{"compound": "C5Ge7Pb4", "space_group": "Pm", "system": "under an applied pressure of 5 GPa", "method": "hybrid DFT (HSE06)", "calculated band gap [eV]": 0.00}
{"compound": "Hf4SnS3Se7", "space_group": "P3m1", "system": "-1.6% uniaxial strain along [1-100]", "method": "HSE06+D3", "calculated band gap [eV]": 0.78}
{"compound": "Xe", "space_group": "P63/mmc", "method": "GW (G0W0 from PBEsol)", "calculated band gap [eV]": 9.43, "experiment": "Xe (Fm-3m): optical gap 8.36 eV (n=1 exciton in VUV absorption)"}
{"compound": "C14H24N2NiO15P4", "space_group": "C2/c", "system": "+2% biaxial strain in the (001) plane", "method": "N12-SX", "calculated band gap [eV]": 4.02}
{"compound": "As2Ga2PSb", "space_group": "P3m1", "method": "DFT (PBEsol)", "calculated band gap [eV]": 0.00}
{"compound": "IrRu5TaTi", "space_group": "Pmm2", "system": "lattice fixed to that of TiTaIrCo5", "method": "DFT (r2SCAN)", "calculated band gap [eV]": 0.00}
{"compound": "Cs3ReO4", "space_group": "I-42m", "method": "r²SCAN0", "calculated band gap [eV]": 4.02}
{"compound": "Ag2F5OP", "space_group": "Imm2", "system": "lattice fixed to that of Ag2AsOF5", "method": "DD-PBE0", "calculated band gap [eV]": 6.47}
{"compound": "CGaNbZr", "space_group": "P-6m2", "system": "ordering with P-6m2 symmetry, 0% of pairs unlike", "method": "DFT (r2SCAN)", "calculated band gap [eV]": 0.00}
{"compound": "Hg6SSeTe4", "space_group": "P3m1", "method": "MS0", "calculated band gap [eV]": 0.00}
{"compound": "Al3In4P6Sb", "space_group": "R3m", "system": "lattice fixed to that of In4Ga3P6Sb", "method": "hybrid DFT (HSE06)", "calculated band gap [eV]": 1.17}
{"compound": "Br5Ca4Sb", "space_group": "C2/m", "system": "ε_[010] = -1.5%, uniaxial", "method": "HISS", "calculated band gap [eV]": 2.25}
{"compound": "YCo2Si2", "space_group": "I4/mmm", "system": "at 10 GPa", "method": "PBEsol+DMFT", "calculated band gap [eV]": 0.00}
{"compound": "C4H8I4Sn", "space_group": "P-421c", "system": "(110) in-plane biaxial strain of +0.5%", "method": "HSE06+D3", "calculated band gap [eV]": 4.23}
{"compound": "AgSbSe", "space_group": "Pnma", "system": "+1.6% uniaxial strain along [001], other dimensions held", "method": "B3LYP", "remark": "doubtful: the run may have ended in a false, metastable or unconverged electronic or spin state", "calculated band gap [eV]": 0.27}
{"compound": "Ca3AlN3", "space_group": "Cmcm", "method": "hybrid DFT (HSE06)", "calculated band gap [eV]": 1.11}
{"compound": "CuAl2PTe2", "space_group": "I-4m2", "method": "HSE12", "calculated band gap [eV]": 1.83}
{"compound": "GeInTe3", "space_group": "R-3", "system": "(0001) in-plane biaxial strain of -4.5%", "method": "DFT-LDA", "remark": "doubtful: the gap is so narrow that the bands may be crossed or inverted", "calculated band gap [eV]": 0.09}
{"compound": "CSi", "space_group": "P3m1", "system": "(11-20) in-plane biaxial strain of -2%", "method": "hybrid DFT (HSE06)", "calculated band gap [eV]": 2.37, "experiment": "unstrained CSi (4H, P63mc): band gap 3.26 eV (indirect)"}
{"compound": "SiSn", "space_group": "F-43m", "system": "+1.5% biaxial strain in the (111) plane", "method": "evGW0@r²SCAN", "calculated band gap [eV]": 0.76}
{"compound": "GeMn4SiTa2", "space_group": "P4/mmm", "system": "lattice fixed to that of V2Mn4GeSi", "method": "DFT (PBEsol)", "calculated band gap [eV]": 0.00}
{"compound": "BaPbTa2O6", "space_group": "P4/mmm", "system": "-1% biaxial strain in the (001) plane", "method": "DFT (PBEsol)", "calculated band gap [eV]": 0.00}
{"compound": "Ni2Pd2Pt3", "space_group": "I4mm", "method": "BLYP", "calculated band gap [eV]": 0.00}
{"compound": "Co3Ni", "space_group": "P63/mmc", "system": "ε_[1-100] = -2.4%, uniaxial", "method": "PBEsol+DMFT", "calculated band gap [eV]": 0.00}